When platinum silicide (PtSi) (P2_13) is calculated with DFT (PBE) (remark: without LO-TO splitting), the highest Γ-point phonon frequency is 289 cm-1.
When tungsten phosphide (WP) (P-6m2) (-1.5% isotropic strain within the (0001) plane) is calculated with PET-OMat-S (machine-learned potential) (remark: without LO-TO splitting), the highest Γ-point phonon frequency is 394 cm-1.
We ran DFT (PBEsol) on wurtzite SiGe (P63mc) (+3% biaxial strain in the (0001) plane) (remark: without LO-TO splitting) and found that its highest Γ-point phonon frequency is 373 cm-1. As measured, Si0.5Ge0.5 (diamond-type random alloy, Fd-3m) has a highest zone-centre phonon of 490 cm⁻¹ (film, 300 K, Raman scattering).
We ran PET-MAD-S 1.6 (machine-learned potential) on YGaN2 (P-4m2) (in the InGaN2 lattice) (remark: without LO-TO splitting) and found that its highest Γ-point phonon frequency is 689 cm-1.
When ordered In0.5Al0.5N (P3m1) (+0.5% isotropic strain within the (0001) plane) is calculated with r²SCAN+D3(BJ) (remark: without LO-TO splitting), the highest Γ-point phonon frequency is 728 cm-1.
We ran DFT (PBEsol) on ScLi2 (I4/mmm) (on the lattice of ScAg2) (remark: without LO-TO splitting) and found that its highest Γ-point phonon frequency is 404 cm-1.
We ran DFT (PBEsol) on Ni2PAs (P-6m2) (remark: without LO-TO splitting) and found that its highest Γ-point phonon frequency is 313 cm-1.
When YScGaN3 (P3m1) (-3.6% (0001) biaxial strain, out-of-plane dimension fixed) is calculated with DFT (PBEsol) (remark: without LO-TO splitting), the highest Γ-point phonon frequency is 670 cm-1.
We ran PBE+D3(BJ) on ordered GaSe0.5S0.5 (R3m) ([1-100]–[0001] shear strain: +1.12%) (remark: without LO-TO splitting) and found that its highest Γ-point phonon frequency is 331 cm-1. As measured, unstrained GaSe0.5S0.5 (alloy, layered hexagonal, P63/mmc) has a highest zone-centre phonon of 340 cm⁻¹ (Raman spectroscopy).
We ran PET-OMat-S+D3(BJ) (machine-learned potential) on a two-dimensional (2D) nanosheet of bismuth telluride (Bi2Te3) (biaxially strained in plane by +1%) (remark: without LO-TO splitting) and found that its highest Γ-point phonon frequency is 143 cm-1.
We ran DFT (PBEsol) on ordered Mg0.5Zn0.5O (P3m1) (+3% (0001) biaxial strain, out-of-plane dimension fixed) (remark: without LO-TO splitting) and found that its highest Γ-point phonon frequency is 490 cm-1.
We ran PET-OMat-S (machine-learned potential) on NbFeZn2 (P4/mmm) (remark: without LO-TO splitting) and found that its highest Γ-point phonon frequency is 244 cm-1.
We ran DFT (PBEsol) on zinc sulfide (ZnS) (F-43m) (in the ZnSe lattice) (remark: without LO-TO splitting) and found that its highest Γ-point phonon frequency is 208 cm-1. Measurements on unstrained ZnS (F-43m) find a highest zone-centre phonon of 276.9 cm⁻¹ (inelastic neutron scattering at room temperature).
When BaPbZr2O6 (Pmm2) is calculated with DFT (PBEsol) (remark: without LO-TO splitting), the highest Γ-point phonon frequency is 709 cm-1.
When TiTaGe2 (Amm2) is calculated with DFT (PBEsol) (remark: without LO-TO splitting), the highest Γ-point phonon frequency is 314 cm-1.
When diniobium carbide (Nb2C) (P-3m1) is calculated with DFT (PBEsol) (remark: without LO-TO splitting), the highest Γ-point phonon frequency is 633 cm-1.
When RhSn (P63/mmc) is calculated with PET-OMat-S (machine-learned potential) (remark: without LO-TO splitting), the highest Γ-point phonon frequency is 189 cm-1.
We ran Stillinger-Weber (force field) on Cd5Hg5S2Se8 (Cm) (remark: without LO-TO splitting) and found that its highest Γ-point phonon frequency is 348 cm-1.
When In5BN6 (Cm) is calculated with PET-OMAD-S (machine-learned potential) (remark: without LO-TO splitting), the highest Γ-point phonon frequency is 995 cm-1.
We ran PET-OMAD-S (machine-learned potential) on NbTiSiGe (Pmmm) (remark: without LO-TO splitting) and found that its highest Γ-point phonon frequency is 376 cm-1.
We ran GFN1-xTB (tight binding) on ordered Ge0.25Si0.75C (Pmm2) (remark: without LO-TO splitting) and found that its highest Γ-point phonon frequency is 740 cm-1.
When SnCdS2 (P4/mmm) (+3% strain applied along the [100] axis) is calculated with PET-OMAD-S (machine-learned potential) (remark: without LO-TO splitting), the highest Γ-point phonon frequency is 202 cm-1.
We ran DFT (r2SCAN) on In2NP (P-4m2) (remark: without LO-TO splitting) and found that its highest Γ-point phonon frequency is 438 cm-1.
When bismuth oxyselenide (Bi2O2Se) (I4/mmm) (-1.6% strain applied along the [001] axis) is calculated with PET-OMat-S+D3(BJ) (machine-learned potential) (remark: without LO-TO splitting), the highest Γ-point phonon frequency is 430 cm-1.
When ordered W0.5Mo0.5Te2 (P-6m2) (-0.75% isotropic strain within the (0001) plane) is calculated with rev-vdW-DF2 (remark: without LO-TO splitting), the highest Γ-point phonon frequency is 284 cm-1.
We ran SevenNet-0 (machine-learned potential) on InNi2Sb (P-6m2) (remark: without LO-TO splitting) and found that its highest Γ-point phonon frequency is 215 cm-1.
We ran optB88-vdW on niobium phosphide (NbP) (P-6m2) (-2.25% (10-10) biaxial strain, out-of-plane dimension fixed) (remark: without LO-TO splitting) and found that its highest Γ-point phonon frequency is 388 cm-1. In the lab, unstrained NbP (I41md) shows a highest zone-centre phonon of 391 cm⁻¹ (single crystal, Raman at room temperature).
When Ba2Sc4ZrNbO12 (Pm) is calculated with MACE-MPA-0 (machine-learned potential) (remark: without LO-TO splitting), the highest Γ-point phonon frequency is 648 cm-1.
We ran MACE-MPA-0 (machine-learned potential) on NbGe2Sb (R3m) (remark: without LO-TO splitting) and found that its highest Γ-point phonon frequency is 201 cm-1.
We ran PET-OMAD-S (machine-learned potential) on NaLiC2 (Imm2) (+1% biaxial strain in the (010) plane) (remark: without LO-TO splitting) and found that its highest Γ-point phonon frequency is 1870 cm-1.
When hexagonal WC (P-6m2) is calculated with AM05 (remark: without LO-TO splitting), the highest Γ-point phonon frequency is 631 cm-1.
We ran DFT (PBE) on ZrAlC2 (P4/mmm) (remark: without LO-TO splitting) and found that its highest Γ-point phonon frequency is 639 cm-1.